Crystal & Space group & expt. & Functional & Minimum direct band gap (QSGW) [eV] \\
\hline
NaInTe2 & I4/mcm & - & QSGW & 2.19 \\
rhombohedral ZnInSbSe & R3m & - & QSGW & 0.43 \\
orthorhombic magnesium silicon nitride & - & MgSiN2 (Pna21): smallest direct gap = 6.35 eV (film, optical transmittance) & QSGW & 7.64 \\